β-diniobium carbide, -3% [11-20] uniaxial strain by HSE06 → density of states within about 0.2 eV of the Fermi level 0.307 states/eV per atom
MnTe2 (manganese ditelluride) in Cmce, orthorhombic by v2-sregTM → density of states within about 0.2 eV of the Fermi level 0.534 states/eV per atom, spin polarisation near the Fermi level 27.25 %, largest spin moment on one atom 3.153 μB [measured: MnTe2 (cubic, Pa-3): ordered moment 5 μB (for Mn, 4.2 K)]
SrCaIrRh3 in R3m, +2% biaxial strain in the (11-20) plane by r2SCAN → density of states within about 0.2 eV of the Fermi level 1.006 states/eV per atom, energy relative to the unstrained cell 9.802 meV/atom, mean in-plane stress, positive in tension 4.059 GPa
BAl3PSb3 in R3m, rhombohedral by PBEsol → density of states within about 0.2 eV of the Fermi level 0.092 states/eV per atom
CdZr2Mo in P4/mmm, tetragonal by PBEsol+SOC → density of states within about 0.2 eV of the Fermi level 0.873 states/eV per atom
TlErS2 in P63/mmc, hexagonal by PBEsol → density of states within about 0.2 eV of the Fermi level 1.532 states/eV per atom, spin polarisation near the Fermi level -93.66 %, largest spin moment on one atom 2.708 μB
MgPd2Ag in P4/mmm by MS1 (remark: doubtful: it relaxed to a cell whose proportions differ from the given one's by over 8%) → density of states within about 0.2 eV of the Fermi level 0.384 states/eV per atom, mean Fermi velocity 6.297 10⁵ m/s
FeHgO in C2/m, monoclinic, spin polarisation off by r2SCAN → density of states within about 0.2 eV of the Fermi level 0.773 states/eV per atom
silicon-V by r2SCAN → density of states within about 0.2 eV of the Fermi level 0.345 states/eV per atom, mean Fermi velocity 15.19 10⁵ m/s
β-Cr2N in P-31m, at 16 GPa by PBEsol → density of states within about 0.2 eV of the Fermi level 0.997 states/eV per atom
MgRuGa in Amm2 by r2SCAN → density of states within about 0.2 eV of the Fermi level 0.339 states/eV per atom
H2V2O5 in C2/m, monoclinic, -1.2% isotropic strain within the (001) plane by r2SCAN → density of states within about 0.2 eV of the Fermi level 0.207 states/eV per atom, spin polarisation near the Fermi level 100 %, largest spin moment on one atom 1.069 μB, energy relative to the unstrained cell 3.019 meV/atom, mean in-plane stress, positive in tension -3.870 GPa
TaSb in P213, cubic by r2SCAN → density of states within about 0.2 eV of the Fermi level 0.682 states/eV per atom, shear modulus (Hill average) 67.20 GPa, Young's modulus (Hill average) 176.1 GPa, elastic constant C11 249.6 GPa, elastic constant C12 107.3 GPa, elastic constant C44 64.68 GPa
cubic Mn3Ga in Fm-3m, cubic, +3% isotropic strain within the (111) plane by LDA → density of states within about 0.2 eV of the Fermi level 1.139 states/eV per atom, mean Fermi velocity 1.564 10⁵ m/s, largest spin moment on one atom 2.091 μB, magnetocrystalline anisotropy (positive for an easy axis) -0.011 meV/atom, magnetocrystalline anisotropy per volume (positive for an easy axis) -0.155 MJ/m³, orbital moment of the most magnetic element 0.030 μB [measured: unstrained Mn3Ga (D0_22, I4/mmm): magnetic anisotropy constant 1 MJ/m³ (298 K); unstrained Mn3Ga (I4/mmm): ordered moment 3 μB (powder, for Mn, neutron diffraction)]
delta-AuSn in P63/mmc, hexagonal, -0.75% [0001] uniaxial strain by AM05 → density of states within about 0.2 eV of the Fermi level 0.329 states/eV per atom, mean Fermi velocity 11.74 10⁵ m/s
Mo5Ru in C2/m, monoclinic by PBEsol → density of states within about 0.2 eV of the Fermi level 0.803 states/eV per atom